formula  symmetry  system  expt.  functional  remark  result
SrPd3B  Imma  -  -  MACE-MPA-0 (machine-learned potential)  -  ΔE_f -0.5 eV/atom
In₂Cu₂CaS₅  P1  -  -  GGA-PBEsol  -  ΔE_f -0.8 eV/atom
SnNa₂MgS₄  I4̄  -  -  r²SCAN  -  C13 28.63 GPa; C33 23.72 GPa; C44 17.72 GPa; ν_H 0.352; polycrystalline longitudinal elastic wave velocity v_l 3.960 km s⁻¹; transverse acoustic velocity v_T in polycrystalline form 1.893 km s⁻¹
SeOCl2  Pca21  -  -  rev-vdW-DF2  -  harmonic mean of the directional hole effective masses 2.041 m_e
ZnNa₂SiSe₄  I4̄  at 2 GPa  -  r²SCAN  -  harmonic mean of the directional hole effective masses 0.546 m_e
TiZr₃S₈  R3̄m  -  -  HSE06+D3  -  calculated band gap 1.3 eV
AlSc₅N₆  P4/mmm  -  -  GGA-PBEsol  -  ΔE_f -1.9 eV/atom
Hf8Pt  I4/mmm  -  -  r²SCAN  -  ΔE_f -0.1 eV/atom
CdTi₄C₃  P6₃/mmc  -  -  GGA-PBEsol  -  cell volume per atom 12 A^3/atom
CuClI  P1̄  -  -  OFR2  doubtful: it includes the strain energy of another functional's geometry  ΔE_f -0.5 eV/atom
C19H14F6N2  P-1  at 1 GPa  C19H14F6N2 (P-1) at ambient pressure: volume 10.38 Å³/atom (90 K, diffraction)  rVV10  -  cell volume per atom 9 A^3/atom
Ag₂Ba₂Te₂Se  C2/m  -  -  r²SCAN  -  harmonic mean of the directional hole effective masses 0.415 m_e
HfZrSnS6  R-3  on the lattice of HfTiSnS6  -  rev-vdW-DF2  -  calculated lowest direct bandgap 0.830 eV
C₆H₄ClN₃  P1̄  at 1.5 GPa  -  HSE06+D3(BJ)  -  calculated lowest direct bandgap 3.682 eV
KLiNb2O6  Amm2  -  -  HSE  -  D_calc 4.320 g cm⁻³; mean distance to the closest neighbouring atom 1.959 Å; unit-cell parameter a 7.797 Å; b-axis length 5.605 Å; unit-cell parameter c 5.768 Å; average of the 12 shortest interatomic distances from the Li site 2.776 Å
Sc2Co3Fe  P63/mmc  -  -  GGA-PBEsol  -  magnetization M 0.7 Bohr magnetons per atom